Simulation summary

r2SCAN0 run on spinel zinc chromite finished: lattice constant a = 8.286 Å; vs expt.: a = 8.327 Å (spinel, X-ray diffraction)
optB86b-vdW run on Th3P4-type La₃Te₄ finished: lattice constant a = 9.614 Å; vs expt.: a = 9.634 Å (Th3P4 type)
OFR2 run on B2 ruthenium monoaluminide finished: lattice constant a = 2.977 Å; vs expt.: a = 2.992 Å (diffraction)
B3LYP run on skutterudite CeFe₄P₁₂ finished: lattice constant a = 7.875 Å; vs expt.: a = 7.786 Å (filled skutterudite, cubic, single crystal, 150 K, synchrotron X-ray azimuthal scan of 002 reflection at 7161.2 eV)